## Zr4SiC3 (P63/mmc), (10-10) surface
r2SCAN results
vacuum work function: 3.28 eV

## Pd2AuHg (No. 225)
r2SCAN results
volume: 16.9 Å³ per atom

## (10-12) ZnTi4N3 surface (No. 194)
r2SCAN results
vacuum work function: 3.29 eV

## Pd8Ge2Si (C2/m), (20-1) surface
r2SCAN results
vacuum work function: 4.77 eV

## (111) AlSb2Te surface (No. 123)
r2SCAN+rVV10 results
remark: perhaps lowered by a distortion
surface energy: 0.37 J/m^2

## Ca3Ti2O7 (No. 63)
HSE06 results
theoretical band-gap energy: 3.80 eV
observed: Ca3Ti2O7 (Cmc21): band gap = 3.94 eV (single crystal, 300 K, optical absorption)

## HfRhSn (No. 190)
r2SCAN results
B0: 162 GPa

## Cu3SiTe4 (No. 121)
r2SCAN+rVV10 results
plasma frequency anisotropy ωp,mid/ωp,max along the principal axes: 1
solar absorptivity of a planar surface: 66 %
T_vis (daylight, 200 nm thick film): 2 %
LSPR quality factor −ε′/ε″ (λ = 555 nm): 0.00
reflectivity at 555 nm: 25 %
polarization contrast in reflectance at 555 nm: 2 points

## (100) Lu2MgS4 surface (No. 227)
r2SCAN results
remark: may be polar
surface energy: 0.87 J/m^2

## zinc-blende CdSe
DD-RSH-CAM with spin-orbit coupling results
theoretical band-gap energy: 1.88 eV
observed: band gap = 1.7 eV (sphalerite, 300 K, direct)

## (311) Na7Tl surface (No. 225)
r2SCAN results
surface energy: 0.28 J/m^2

## IrPSe4 (No. 10), temperature: 300
r2SCAN+rVV10 results
lattice contribution to the thermal conductivity at room temperature, maximized over direction (Boltzmann equation, r2SCAN functional): 23.02 W/mK
directionally averaged lattice thermal conductivity κl at room temperature for a monoisotopic composition (Peierls–Boltzmann equation, r2SCAN): 16.03 W/mK
4-phonon to total scattering rate ratio for heat-carrying modes (phonon BTE, r2SCAN, 300 K): 3.5 %
phonon MFP at 50% of cumulative κL at room temperature from the Boltzmann transport equation with r2SCAN: 68.9 nm
lattice contribution to the thermal conductivity along a at room temperature (Boltzmann transport, r2SCAN functional): 2.02 W/mK
component of the lattice thermal conductivity tensor along b at room temperature (DFT-r2SCAN, BTE): 21.94 W/mK

## (110) Dy3GaS6 surface (No. 36)
r2SCAN results
surface energy: 0.64 J/m^2

## Na3Cu2FeO6 (No. 12)
r2SCAN+U results
maximum magnetic moment on an individual atom: 4.01 Bohr magnetons
μ_0M_s: 0.00 T
FM stabilisation energy against the most favourable competing order: -2 meV per magnetic atom

## Fe3Al2Si3 (No. 2)
Boltzmann equation in r2SCAN results
proportion of κL due to wave-like phonon tunnelling at room temperature (Boltzmann equation, r2SCAN): 3.53 %
κph anisotropy ratio (max/min, 300 K, r2SCAN-BTE): 1.25
minimum over directions of the lattice thermal conductivity κl at room temperature from r2SCAN Boltzmann transport: 9.96 W/mK
average phonon linewidth-to-frequency ratio at room temperature from the Boltzmann transport equation with r2SCAN: 0.76 %
BTE-calculated mean phonon thermal conductivity κph at room temperature using the r²SCAN functional: 11.36 W/mK

## (103) Y3SiTe2 surface (No. 71)
r2SCAN+rVV10 results
surface energy: 0.77 J/m^2